Calculated properties

Experimentally, In2Pt (Fm-3m) has a volume of 21.37 Å³/atom (diffraction).
Q: What does DFT (PBEsol) give for damiaoite (In2Pt)?
A: The V/N is 21.6 A^3/atom.

Task: estimate the PET-OMAD-S+D3(BJ) (machine-learned potential) result for ordered HfS1.75Se0.25 (#6).
Answer: V/N 20.9 A^3/atom

Task: estimate the DFT (PBEsol) result for ordered PbHf0.5Ti0.5O3 (#25).
Answer: lattice parameter along the a axis 4.019 Å, unit-cell edge length b 7.937 Å, c-axis length 4.195 Å, ρ_calc 9.143 g/cc, mean nearest-neighbour distance 2.039 Å and min. NN distance for Pb 2.479 Å

Q: What does PET-OMat-S (machine-learned potential) give for C5Hf3VW (#160) (remark: without LO-TO splitting)?
A: The ω_max(Γ) is 681 cm^-1.

Task: estimate the PBE+D3 result for ordered InP0.75As0.25 (#8).
Answer: hole effective mass mh* harmonically averaged over directions 0.082 mₑ

Q: What does HSE06@PBE give for Cd2SeSO8 (Pm) (-1% biaxial strain in the (001) plane)?
A: The calculated energy band gap is 4.09 eV.

Task: estimate the DFT (PBE) result for FeMnNi3Pt3 (#115).
Answer: net spin moment 1.25 μ_B/atom

Q: What does PBEsol0 give for MgZn5O6 (P-3m1) (-1% uniaxial strain along [11-20])?
A: The calculated energy band gap is 3.44 eV.

As measured, SnS2 (CdI2 type, P-3m1) has a smallest direct gap of 2.88 eV (single crystal, forbidden direct transitions, optical absorption).
Q: What does DFT (LDA) give for SnS2 (Fd-3m)?
A: The calculated direct band gap is 1.091 eV.

Q: What does DFT (r2SCAN) give for C2SiTa (#156)?
A: The near-Fermi-level density of states (DOS, window half-width ≈ 0.2 eV) is 0.460 states/eV per atom and the mean Fermi velocity ⟨vF⟩ is 3.325 10⁵ m/s.

Task: estimate the SevenNet-l3i5+D3(BJ) (machine-learned potential) result for Ge5HfN8 (#166).
Answer: lowest optical phonon frequency at Γ (imaginary shown as negative) 72.68 cm^-1

Task: estimate the DFT (PBE) result for Ge5PbSi4 (#160).
Answer: near-Fermi-level density of states (DOS, window half-width ≈ 0.2 eV) 0.128 states/eV per atom